First-principles data

| Crystal | Space group | System | Functional | Remark | Result | experiment |
|---|---|---|---|---|---|---|
| PdNiGeSi | P21/m | (010) surface, 3.4 Å film | PBE | - | electron work function 4.4 eV | - |
| NbW4 | I4/mmm | neutral Nb-on-W antisite (next to 4 Nb and 4 W), 25-atom cell | rev-vdW-DF2 | - | average DOS within approximately ±0.4 eV of the Fermi level 0.439 states/eV per atom | - |
| ZB gallium arsenide | - | - | PBE+D4 | - | volume 23 Å³/atom | volume = 22.59 Å³/atom (diffraction) |
| Sc3Y2N5 | I4/mmm | - | PET-OMat-S (machine-learned potential) | - | ΔEf -1.8 eV atom⁻¹ | - |
| 4H-Ge | P63/mmc | (0001) surface, 6.7 Å film, hydrogen-capped | PBE | - | slab thickness between the outermost non-H nuclei 4.045 Å; smallest separation between two non-hydrogen atoms 2.474 Å | - |
| silver iodide | F-43m | - | PBEsol | - | volume 34 Å³/atom | volume = 34.31 Å³/atom (diffraction) |
| (110) cubic thallium iodide surface | - | 11.9 Å thick | PET-MAD-S 1.6 (machine-learned potential) | - | E_surf 0.1 J/m² | - |
| GaAl4Sb5 | R3m | neutral Ga interstitial, 40-atom cell, from the pure elements | TPSS | doubtful: it includes the strain energy of another functional's geometry | formation energy 1.8 eV | - |